C9H7BrO2 (P1): theory against experiment

### Volume
| source | value | notes |
|---|---|---|
| r2SCAN+rVV10 | 9.91 Å³/atom | calculated |
| measured | 10.38 Å³/atom | 100 K, diffraction |